PET-OMat-S (machine-learned potential) gives Sc2TeSe3 in P1 an energy of formation of -1.26 eV/atom.
WC predicts that Al2CS in I-42d has an energy of formation of -0.60 eV/atom.
r2SCAN+rVV10 predicts that scandium vanadate in No. 63 has an energy of formation of -3.16 eV/atom.
r2SCAN-L gives Ti4C2AsP in P-6m2 an energy of formation of -1.04 eV/atom.
DFT-LDA predicts that CaZnAsI in R-3m (remark: doubtful: it includes the strain energy of another functional's geometry) has an energy of formation of -1.14 eV/atom.
r2SCAN+rVV10 predicts that Ga2Al2Te3Se3 in Cm has an energy of formation of -0.61 eV/atom.
r2SCAN-L gives Cu4NbZn in No. 216 an energy of formation of 0.10 eV/atom.
PET-OMAD-S (machine-learned potential) predicts that As2BGa3Sb2 in No. 25 has an energy of formation of 0.01 eV/atom.
r2SCAN meta-GGA gives HfTaSnSe6 in P3m1 (remark: doubtful: it includes the strain energy of another functional's geometry) an energy of formation of -0.93 eV/atom.
SevenNet-0 (machine-learned potential) predicts that CCuIrLa2 in No. 123 has an energy of formation of -0.32 eV/atom.
optB86b-vdW predicts that CaZn5S4Se2 in P3m1 (remark: doubtful: it includes the strain energy of another functional's geometry) has an energy of formation of -0.94 eV/atom.
GGA-PBEsol gives As2CaMgRb2 in No. 115 an energy of formation of -0.75 eV/atom.
r2SCAN meta-GGA gives AgCu2Pd3 in No. 164 an energy of formation of -0.08 eV/atom.
DFT-LDA gives LaZr3 in No. 65 (remark: doubtful: it includes the strain energy of another functional's geometry) an energy of formation of 0.16 eV/atom.
GGA-PBEsol predicts that Cu2Si2Sr in No. 139 has an energy of formation of -0.41 eV/atom.
optB86b-vdW predicts that Au6Fr2SSe3 in No. 8 (remark: doubtful: it includes the strain energy of another functional's geometry) has an energy of formation of -0.41 eV/atom.
HSE06 hybrid DFT gives Al3Ni2Ta in No. 123 (remark: doubtful: it includes the strain energy of another functional's geometry) an energy of formation of -0.60 eV/atom.
GGA-PBEsol predicts that Fe4HfPd in No. 216 has an energy of formation of -0.24 eV/atom.
HSE06 hybrid DFT predicts that Ni2PdSn in No. 194 has an energy of formation of -0.18 eV/atom.
HSE06 hybrid DFT predicts that Hf2PdAu in Fm-3m has an energy of formation of -0.53 eV/atom.
GGA-PBEsol gives Al2NiY in No. 63 an energy of formation of -0.66 eV/atom.
r2SCAN meta-GGA predicts that AgPtTi6 in No. 200 has an energy of formation of -0.34 eV/atom.
Measurements on Cu3Se2 (P-421m) find a formation enthalpy of -98.9 kJ/mol (powder, 298.15 K, calorimetry). LAK gives Cu3Se2 in No. 155 (remark: doubtful: it includes the strain energy of another functional's geometry) an energy of formation of -0.16 eV/atom.
r2SCAN meta-GGA predicts that Mo3AlCN in P-3m1 has an energy of formation of -0.11 eV/atom.